monoclinic Ga2AlAsO7 in Cm, No. 8, at the lattice parameters of AlGa2PO7
functional: HSE06
theoretical smallest valence-to-conduction band gap at the same k-point: 5.457 eV

tetragonal Li4Cs2BrCl5 in I-42m, No. 121
functional: LDA
formation enthalpy: -2.01 eV atom⁻¹

Sc4PdHg in P4/mmm
functional: HSE06
formation enthalpy: -0.49 eV atom⁻¹

monoclinic Be4Cd2SOTe4 in C2, No. 5
functional: r2SCAN
remark: doubtful
hole eff. mass (directional harmonic avg.): 0.353 m0

trigonal ordered Mg0.5Zn0.5S0.75Se0.25 in P3m1, No. 156, uniaxially strained by +1% along [11-20]
functional: HSE12s
theoretical smallest valence-to-conduction band gap at the same k-point: 3.041 eV
energy relative to the unstrained structure: 0.479 meV per atom
axial stress under uniaxial loading (tensile positive): 0.692 GPa

tetragonal AlLi2H5 in P4/mmm, No. 123
functional: PBEsol+D3(BJ)
formation enthalpy: -0.12 eV atom⁻¹

chalcopyrite cadmium germanium diarsenide, uniaxially strained by -1.5% along [110]
functional: B1WC
theoretical smallest valence-to-conduction band gap at the same k-point: 0.500 eV
experimental value: unstrained CdGeAs2 (I-42d): band gap 0.57 eV

kesterite SnZnAg2Te4, +2.25% (001) biaxial strain
functional: HSE06
theoretical electronic band gap: 0.85 eV

tetragonal ordered Cd0.25Hg0.25Zn0.5Se in P-42m, No. 111
functional: AM05
volume: 25.5 Å3/atom

orthorhombic AlZr3 in Pmmn, No. 59
functional: AM05
remark: doubtful: the average over energy may be far from the value at the Fermi level itself, and can even change the other way
D(E) averaged from about 0.2 eV below to about 0.2 eV above EF: 0.926 states/eV per atom

orthorhombic hafnium(IV) oxide in Pca21, No. 29
functional: r2SCAN
static relative permittivity: 21.6
experimental value: HfO2 (orthorhombic ferroelectric, Pca21): static permittivity 30 (approximate value, polycrystalline film)

monoclinic Ag2Au3 in C2/m, No. 12
functional: EAM (force field)
lowest zone-center optical phonon frequency (negative if imaginary): 63.29 1/cm

orthorhombic ordered Mg0.2Cd0.4Zn0.4Se in Imm2, No. 44, at the lattice parameters of MgCd2Zn2S5
functional: r2SCAN
remark: without LO-TO splitting
highest Γ-point phonon frequency: 379 1/cm

HfZrSe3Te in P3m1, +2% biaxial strain in the (0001) plane
functional: r2SCAN+rVV10
volume: 27.6 Å3/atom

trigonal Mg3Pd2 in P-3m1, No. 164
functional: MACE-MPA-0 (machine-learned potential)
remark: without LO-TO splitting
highest Γ-point phonon frequency: 260 1/cm

cubic ZnPtTaLi in F-43m, No. 216
functional: HSE12s
theoretical electronic band gap: 1.39 eV